Simulation summary

We ran r2SCAN on ordered Sr0.5Ca0.5PdO3 in Amm2 (-2.4% axial strain in the [010] direction) and found that its theoretical smallest direct gap is 0.903 eV. We ran HSE06 on AgC2N3 in Pnma and found that its theoretical smallest direct gap is 5.047 eV. We ran rVV10 on C27H20OS2 in P-1 and found that its theoretical smallest direct gap is 1.731 eV. When Ag3 C6 Cd1 K1 N6 in P312 (biaxially strained by +1.5% in the (0001) plane, cell otherwise fixed) is calculated with HSE06, the theoretical smallest direct gap is 3.603 eV. Measurements on unstrained ZnTe (F-43m) find a band gap of 2.26 eV (bulk). We ran r2SCANh on zinc telluride (ZnTe) in P6_422 (-2% (10-10) biaxial strain) and found that its theoretical smallest direct gap is 1.403 eV. We ran HSE06+D3 on C6H2B2Cl2O4 in P-1 and found that its theoretical smallest direct gap is 4.685 eV. When As1 Ga1 O3 in P4mm is calculated with TASK, the theoretical smallest direct gap is 2.982 eV. When Ge3 Ni1 Pt2 Zr3 in P3m1 (at the lattice parameters of Ti3Pt2NiGe3) is calculated with r2SCAN-L, the theoretical smallest direct gap is 1.435 eV. We ran rVV10 on C3H5NS2 in P-1 (at 3 GPa) and found that its theoretical smallest direct gap is 2.381 eV. We ran PBEsol+D3(BJ) on As1 I1 Te1 in P3m1 and found that its theoretical smallest direct gap is 0.926 eV. When Sc2Bi2Sb2Te9 in Cm (at 4 GPa) is calculated with HSE06+D3(BJ), the theoretical smallest direct gap is 0.901 eV. When C4Cl3CoO4Ge in R3 (on the lattice of C4Cl3CoO4Sn) is calculated with DD-RSH-CAM, the theoretical smallest direct gap is 7.490 eV. Experiment gives Ar (Fm-3m) a band gap of 14.2 eV (exciton series limit in absorption and reflection). We ran sX-LDA on fcc Ar in Fm-3m and found that its theoretical smallest direct gap is 9.641 eV. Experimentally, Nb2O5 (orthorhombic, Pbam) at ambient pressure has a band gap of 3.5 eV. We ran GW (G₀W₀@HSE06) on niobium pentoxide (Nb2O5) in P-1 (at 8 GPa) and found that its theoretical smallest direct gap is 3.905 eV. When AgScTeS in I212121 is calculated with PBEsol, the theoretical smallest direct gap is 1.316 eV. When Ba2AlNbO6 in Fm-3m (-1% biaxial strain in the (111) plane) is calculated with r2SCAN, the theoretical smallest direct gap is 3.450 eV. In the lab, unstrained In0.5Ga0.5P (alloy, F-43m) shows a band gap of 1.9 eV (298 K, direct, disordered, lattice-matched to GaAs, spectroscopic ellipsometry). When CuAu-ordered In0.5Ga0.5P (-2.4% (001) biaxial strain) is calculated with PBE0@PBE, the theoretical smallest direct gap is 2.539 eV. When Br4 I2 Sn3 in P-3m1 (-1% (0001) biaxial strain) is calculated with ωB97X, the theoretical smallest direct gap is 6.468 eV. When ordered IrSnSe0.5S0.5 in Pc (+2.4% (010) biaxial strain) is calculated with TPSSh, the theoretical smallest direct gap is 1.250 eV. We ran TPSSh on Au2CdSiS3Te in Cm and found that its theoretical smallest direct gap is 1.392 eV. We ran GW (G₀W₀@PBE) on ordered CuIn0.5Al0.5O2 in P2/m (at 4.5 GPa) and found that its theoretical smallest direct gap is 2.514 eV. When Ge1 Pt3 Si2 Ti3 in Imm2 is calculated with PBEsol, the theoretical smallest direct gap is 1.045 eV. When Cd1 Cs2 Si1 in Cmcm (at the lattice parameters of Cs2ZnSi) is calculated with r2SCAN, the theoretical smallest direct gap is 0.391 eV. When C10H8N2S2 in P2_1/c (at 1.5 GPa) is calculated with rVV10, the theoretical smallest direct gap is 2.742 eV.